Simulation summary

(11-20)-oriented GeSi surface (P3m1), 6.0 Å film, hydrogen-capped by PBEsol0 -> calculated E_gap 2.8 eV [measured: Si0.5Ge0.5 (alloy, amorphous): optical gap = 1.45 eV (film, hydrogenated a-Si,Ge:H, about 50 at.% Ge, glow discharge, Tauc plot)]
(0001)-oriented hexagonal diamond Si surface (P6₃/mmc), 9.5 Å film, hydrogen-capped by PW91 -> calculated min. direct gap 1.478 eV [measured: bulk Si (Fd-3m): smallest direct gap = 3.4 eV (300 K)]
alpha-PtO2 (P-3m1), sheet, 4 layers by PBEsol -> calculated E_gap 1.4 eV [measured: PtO2 (P-3m1): band gap = 1.8 eV (nanostructure, quoted from Jin et al.)]
orthorhombic GeS (Pnma), ultrathin sheet, 2 layers by LDA -> E_vac − E_VBM 4.8 eV [measured: GeS (orthorhombic (GeS-type, Pnma)): ionisation energy = 5.7 eV (photoemission)]
Cd₃S₂Se₃TeZn₃ (P31m), neutral missing cadmium atom, 36-atom cell by r2SCAN+D3(BJ) (remark: doubtful: the moment doesn't fit the electron count, so bands are partly filled on this k-mesh) -> M_tot per cell 1.3 Bohr magnetons, largest on-site spin moment 0.241 Bohr magnetons
(0001)-oriented Mn₃Sn surface (P6₃/mmc), 8.5 Å film by PBE (remark: doubtful: it includes the strain energy of another functional's geometry) -> surface energy σ 1.6 J/m2
(0001)-oriented ilmenite-type LiNbO₃ surface, 14.2 Å film by PBE -> calculated E_gap 4.0 eV [measured: bulk LiNbO3 (trigonal, R3c): band gap = 4.2 eV (single crystal)]
(010)-oriented AsSZn surface (Pnma), 3.7 Å film by r²SCAN -> average nearest-neighbor distance 2.292 Å, film thickness t from the outermost nuclear positions 2.062 Å, separation of the closest pair of atoms 2.261 Å